Ca₄SbSe₂Cl (I4/mmm, No. 139), at the lattice parameters of Ca₄AsSe₂Cl by DFT (LDA) → calculated band gap 0.98 eV
KNi2Te2 (I4/mmm) by DFT-HSE06 (remark: doubtful: it relaxed to a cell whose proportions differ from the given one's by over 8%) → lowest optical phonon at the zone centre (negative if imaginary) -71.95 cm⁻¹
Al₂Rh₄FeIn (P4/mmm, No. 123) by DFT-PBEsol (remark: not the ground state) → volume 13.9 Å³ per atom
Ru₃Ge (Fm3̄m, No. 225) by DFT-r2SCAN → magnetic moment 0.79 μB per atom
Ag₅K₇Sb₄O₁₆ (P2, No. 3) by DFT-PBEsol → lattice constant a 7.474 Å, lattice constant b 7.146 Å, lattice constant c 9.182 Å, density 5.270 g/cm³, mean distance to the nearest neighbour 2.161 Å, β of the conventional cell 91.01 °
Co2PdFe4 (I4mm), -0.8% biaxial strain in the (110) plane by DFT-PBEsol → density of states within about 0.2 eV of the Fermi level 0.755 states/eV per atom, spin polarisation near the Fermi level -23.08 %, largest spin moment on one atom 2.760 μB, energy relative to the unstrained cell 1.758 meV/atom, mean in-plane stress, positive in tension -2.970 GPa
Al₃Ni₂Ru (P3̄m1, No. 164), (112̄0) biaxial strain, ε = -0.75% by DFT (LDA) → calculated band gap 0.00 eV
AgK₅O₂Se (P4/mmm, No. 123), uniaxial strain ε = -1% along [001] by DFT-r2SCAN → energy relative to the unstrained cell 0.489 meV/atom, uniaxial stress, positive in tension -0.578 GPa
InKTe (Cmcm, No. 63) by DFT-r2SCAN → formation energy -0.85 eV per atom
NiCoW₂Nb₄ (R3̄m, No. 166), (0001) biaxial strain, ε = -1% by DFT-r2SCAN → strain normal to the (0001) plane 1.123 %
Mn₂Gd₂O₇ (C2/m, No. 12) by CHGNet 0.3.0 (machine-learned potential) (remark: doubtful: it relaxed to a cell whose proportions differ from the given one's by over 8%) → volume 15.3 Å³ per atom
CdHfO3 (R3), R3 order with 88% unlike pairs by DFT-r2SCAN → formation energy -2.81 eV per atom
WAlInSe₆ (P3̄1c, No. 163) by DFT-PBEsol → calculated band gap 0.00 eV
Ga₄InP₂As₃ (Imm2, No. 44) by DFT-r2SCAN → calculated smallest direct gap 1.010 eV
ZnNi₄O₈ (R3̄m, No. 166) by WC (remark: doubtful: it includes the strain energy of another functional's geometry) → formation energy -0.94 eV per atom
CAuClSe (Cmcm, No. 63), (010) biaxial strain, ε = -1.5% by r2SCAN0 → calculated smallest direct gap 3.865 eV
Ga₂Co₅Fe (I4/mmm, No. 139), +2% axial strain along [100] at fixed cross-section by DFT-r2SCAN → density of states within about 0.2 eV of the Fermi level 0.525 states/eV per atom, spin polarisation near the Fermi level -40.00 %, largest spin moment on one atom 3.029 μB
C₄H₅N₃Te (P1̄, No. 2) by SOGGA11 → hole mass (harmonic mean over directions) 3.079 m_e
Cs2InF5 (P4/mmm), +0.75% biaxial strain in the (001) plane by RS-DDH → calculated band gap 9.83 eV
Sn₄Cu (P3₁21, No. 152) by DFT-PBEsol → calculated band gap 0.00 eV
Pd₃V₂ (I4/mmm, No. 139), uniaxial strain ε = -3% along [110] by DFT-r2SCAN → mean transverse strain 1.304 %
C₆H₁₂N₂Te₄ (P1̄, No. 2) by r2SCAN+D3(BJ) → formation energy 0.02 eV per atom
C16H4Br4N4 (P-1) by rVV10 → bulk modulus 18 GPa
Ca₃SiO (Imma, No. 74), +2% axial strain along [100] at fixed cross-section by mBJ → calculated smallest direct gap 0.444 eV; vs experiment: unstrained Ca3SiO (Imma): band gap = 0.87 eV (powder, diffuse reflectance)